DFT-PBEsol predicts that Ca$_4$CI$_4$ [I4/mmm, #139] has a computed bandgap energy of 0.00 eV.
HSE06@PBE gives Pb2CaI6 [P3m1] (-0.75% biaxial strain in the (0001) plane) a computed bandgap energy of 3.00 eV.
GW (G0W0 from PBEsol) gives MgZnTe$_2$ [P$\bar{4}$m2, #115] (+2.4% equibiaxial strain in (110)) a computed bandgap energy of 2.20 eV.
DFT (LDA) gives RuNiCu3 [I4mm] a computed bandgap energy of 0.00 eV.
DFT-PBEsol predicts that Pb$_2$SSe [R$\bar{3}$m, #166] (+1.5% equibiaxial strain in (0001)) (remark: doubtful: the gap is so narrow that the bands may be crossed or inverted) has a computed bandgap energy of 0.05 eV. In experiments on unstrained PbS0.5Se0.5 (alloy, Fm-3m), the band gap is 0.33 eV (300 K).
HSE06@PBE predicts that a two-dimensional crystal of gallium(II) sulfide has a computed bandgap energy of 3.47 eV.
PBE0@PBE gives Pb$_2$TeSeO$_6$ [Pm, #6] (-3% uniaxial deformation along [010], cell otherwise fixed) a computed bandgap energy of 4.14 eV.
DFT (LDA) gives HfTaCN [P3m1, #156] (constrained to the HfWCN lattice) a computed bandgap energy of 0.00 eV.
DFT-PBEsol predicts that PbGeSe4 [Cmmm] has a computed bandgap energy of 0.00 eV.
DFT-PBE gives lead zirconate [P4mm, #99] a computed bandgap energy of 2.21 eV.
PBE0@PBE predicts that Ga$_3$AlN$_4$ [P3m1, #156] (+1.6% uniaxial deformation along [0001], cell otherwise fixed) has a computed bandgap energy of 4.12 eV. Experimentally, Al0.25Ga0.75N (alloy, amorphous) has an optical gap of 4.1 eV (film, from transmission cutoff near 300 nm, UV-visible transmission).
DFT-PBE predicts that RuRh2Ni [P3m1] has a computed bandgap energy of 0.00 eV.